Q: What does DFT-r2SCAN give for a (102)-oriented surface of Co-Be compound Co2Be (I4/mmm, #139)?
A: The vacuum work function is 4.88 eV.

Task: estimate the r2SCAN+rVV10 result for MgHfO2(OH)2 (P21/c, #14).
Answer: K_0 151 GPa

Task: estimate the DFT-r2SCAN result for WNi3Cu2 (P21/m).
Answer: magnetization M 0.00 μB per atom

Q: What does DFT-PBEsol give for lithium palladium hydride (Li2Pd2H) (Cmce, #64)?
A: The E_form is -0.39 eV per atom.

Q: What does r2SCAN+rVV10 give for copper tin oxide (Cu2SnO5) (P1, #1)?
A: The V/N is 11.4 Å3/atom.

Task: estimate the a learned potential, on a structure that the potential relaxed and DFT didn't result for iron ruthenium aluminum boride (FeRu4AlB4) (Pmmm, #47).
Answer: MLIP-relaxed volume (no DFT relaxation) 10.40 Å3/atom, formation energy from a machine-learning potential on its own relaxed structure without DFT relaxation -0.207 eV per atom and ML-potential decomposition energy (negative if stable, structure relaxed by the potential and not by DFT) 196 meV/atom

Task: estimate the r2SCAN+rVV10 result for Al4As2Se3 (R-3m).
Answer: magnetization M 0.00 μB per atom

Task: estimate the r2SCAN+rVV10 result for Ca5Sb3 (P63/mcm) (remark: the magnetic order is undecided).
Answer: largest atom-resolved magnetic moment 0.07 Bohr magnetons, J_s 0.05 T and magnitude of the spin polarisation P at the Fermi energy 22 %

Task: estimate the r2SCAN+rVV10 result for the (100) surface of NbFe2 (Fd-3m).
Answer: surface energy σ 3.10 J/m2

Q: What does DFT-HSE06 give for calcium monotelluride (P63/mmc, #194)?
A: The calculated band-gap energy is 2.41 eV.
When CaTe (Fm-3m) is measured, the optical gap is 4.1 eV.

Q: What does DFT-r2SCAN give for the Co-Ga compound Co2Ga3 (P-3m1, #164)?
A: The crystallographic density D_x is 8.06 g/cm3, the ΔE vs. competing phases is 33 meV/atom, the crystal binding energy relative to isolated atoms is 3.76 eV per atom and the DOS at E_F is 0.62 per eV per atom.

Q: What does r2SCANh give for GaTi2SbO8 (P21/c, #14)?
A: The magnetization M is 0.00 μB per atom.

Q: What does DFT-r2SCAN give for Y2IrO5 (C2/c)?
A: The V/N is 11.9 Å3/atom.

Task: estimate the DFT-r2SCAN result for a (111)-oriented surface of Mn-Os-Ir-Ga compound Mn4OsIr2Ga (P4/mmm, #123).
Answer: surface energy σ 2.20 J/m2

Q: What does DFT-r2SCAN give for Ta3Mo12Co (Pm-3m)?
A: The crystallographic density D_x is 11.51 g/cm3, the ΔE vs. competing phases is 87 meV/atom, the crystal binding energy relative to isolated atoms is 6.03 eV per atom and the DOS at E_F is 0.60 per eV per atom.

Task: estimate the DFT-r2SCAN result for the (211) B2 HfOs surface.
Answer: surface energy σ 3.08 J/m2

Task: estimate the r2SCAN+rVV10 result for chromium tin telluride (Cr2SnTe5) (P21/m, #11) (remark: the magnetic order is undecided).
Answer: largest atom-resolved magnetic moment 3.12 Bohr magnetons, J_s 0.10 T, magnitude of the spin polarisation P at the Fermi energy 8 % and magnetic energy difference ΔE = E_other − E_FM (lowest-energy other order) -5 meV per magnetic atom

Task: estimate the DFT-r2SCAN result for orthorhombic molybdenum monoboride (no spin).
Answer: V/N 10.3 Å3/atom
When MoB (I41/amd) is measured, the volume is 10.23 Å³/atom (diffraction).

Q: What does DFT-r2SCAN give for Ac2InWO3N3 (R3)?
A: The V/N is 14.2 Å3/atom.

Q: What does DD-RSH-CAM give for magnesium metasilicate (Cmme, #67)?
A: The calculated band-gap energy is 9.27 eV.
When MgSiO3 (enstatite, Pbca) is measured, the band gap is 8.8 eV (300 K, normal-incidence specular reflectance).

Q: What does DFT-r2SCAN give for magnesium tantalum nitride (Mg4TaN4) (P-1, #2)?
A: The V/N is 11.7 Å3/atom.

Task: estimate the DFT-r2SCAN result for SrLa3SbSe4 (P4/mmm, #123).
Answer: V/N 32.1 Å3/atom

Q: What does r2SCAN+rVV10 give for the (10-17) alpha-aluminium oxide surface?
A: The surface energy σ is 2.44 J/m2.
As measured, Al2O3 (R-3c) has a mean surface energy of 1 J/m² (from equilibrium with liquid nickel, sessile drop).

Task: estimate the DFT-r2SCAN result for TlGeSe3 (Cc, #9).
Answer: magnetization M 0.00 μB per atom

Q: What does DFT-r2SCAN give for KGd4H3Br8 (P21/m, #11)?
A: The G is 12 GPa and the elastic modulus is 31 GPa.

Q: What does DFT-r2SCAN give for Ge2ON2 (Pmma, #51)?
A: The V/N is 14.2 Å3/atom.
When Ge2ON2 (Cmc21) is measured, the volume is 13.68 Å³/atom (diffraction).

Task: estimate the r2SCAN+rVV10 result for a (101)-oriented surface of mercury indium tin arsenide (HgIn2SnAs4) (I-42m, #121).
Answer: surface energy σ 0.72 J/m2

Q: What does DFT-r2SCAN give for a (110)-oriented surface of barium aluminum iodide (BaAl2I8) (P-4n2, #118) (remark: perhaps lowered by a distortion)?
A: The surface energy σ is 0.12 J/m2.

Q: What does DFT-r2SCAN give for a (011)-oriented surface of Ta-Rh-Cu compound TaRhCu (Cmcm, #63)?
A: The vacuum work function is 4.18 eV.

Task: estimate the r2SCAN+U result for silver cobalt oxide (AgCo2O4) (Pmmn, #59).
Answer: magnetization M 0.00 μB per atom

Task: estimate the DFT-r2SCAN result for Cu3TeS (Im-3, #204) (remark: the magnetic order is undecided).
Answer: magnetization M 0.04 μB per atom

Task: estimate the DFT-r2SCAN result for the W-Fe-Pd compound WFe3Pd4 (I4/mmm, #139).
Answer: crystallographic density D_x 11.49 g/cm3, ΔE vs. competing phases 158 meV/atom, crystal binding energy relative to isolated atoms 4.76 eV per atom and DOS at E_F 0.55 per eV per atom